Calculated properties

Hg4S2SeTe (P-4m2) by revTPSS -> volume 29.6 Å³/atom
LaSr3Pd (I4mm) by GGA-PBEsol -> volume 41.6 Å³/atom
LiMnAs (P4/nmm), -1% biaxial strain in the (100) plane by GGA-PBEsol -> volume 16.4 Å³/atom; vs observed: unstrained LiMnAs (P4/nmm): volume = 18.72 Å³/atom (diffraction)
TaNbVN3 (P3m1), +1% biaxial strain in the (0001) plane by HSE -> volume 10.1 Å³/atom
AuAg2Sn4 (C2/m, #12), +1.5% biaxial strain in the (001) plane by PET-OMat-S (machine-learned potential) -> volume 24.5 Å³/atom
TiIrSi (Pnma, #62), -0.5% uniaxial strain along [001] by PET-OMAD-S (machine-learned potential) -> volume 14.3 Å³/atom
CsHgTlCl6 (P312), +3% uniaxial strain along [11-20] by GGA-PBEsol -> volume 34.4 Å³/atom
PF3 (P63) by r2SCAN+D3(BJ) (remark: doubtful) -> volume 16.2 Å³/atom
zirconium titanate (P-42_1m, #113), +1% uniaxial strain along [001] by GGA-PBEsol -> volume 11.6 Å³/atom
γ-Si3N4 (Fd-3m), -0.8% uniaxial strain along [110] by GGA-PBEsol -> volume 8.3 Å³/atom; vs observed: unstrained Si3N4 (P63/m): volume = 10.39 Å³/atom (150 K, diffraction)
LaPt3B (P4mm, #99) by r²SCAN -> volume 16.8 Å³/atom
Kr (Fm-3m), at 4.5 GPa by r2SCAN+D3(BJ) -> volume 31.6 Å³/atom
ScBi3Sb2S9 (P3m1, #156) by HSE06+D3 -> volume 24.9 Å³/atom
Pb (Pm-3n) by rSCAN -> volume 32.1 Å³/atom; vs observed: Pb (Fm-3m): volume = 30.33 Å³/atom (diffraction)
Sr2CaTl2As4 (C2/m, #12) by r²SCAN -> volume 27.9 Å³/atom
GaBN2 (R3m, #160) by SCAN -> volume 8.6 Å³/atom
TiSn3SSe7 (P3m1, #156) by rVV10 -> volume 25.6 Å³/atom
MgInAlTe4 (I-4, #82) by PBE0 -> volume 34.0 Å³/atom
thortveitite-type manganese(II) pyrovanadate, -0.8% biaxial strain in the (001) plane by PET-OMat-S (machine-learned potential) -> volume 13.2 Å³/atom; vs observed: unstrained Mn2V2O7 (C2/m): volume = 12.85 Å³/atom (diffraction)
Ni2AuCuSn4 (P-3m1, #164) by r²SCAN -> volume 18.6 Å³/atom
TiNbSn2As2 (P4mm, #99), +4.5% biaxial strain in the (001) plane by PET-MAD-S 1.6 (machine-learned potential) -> volume 21.2 Å³/atom
Nb3V2Ga4Sn2 (Pmmn, #59) by GGA-PBE -> volume 17.9 Å³/atom
Mn5Ni (Pmmm, #47) by GGA-PBEsol -> volume 10.4 Å³/atom
Pb2SeTe (P-3m1, #164) by PET-OMAD-S (machine-learned potential) -> volume 38.2 Å³/atom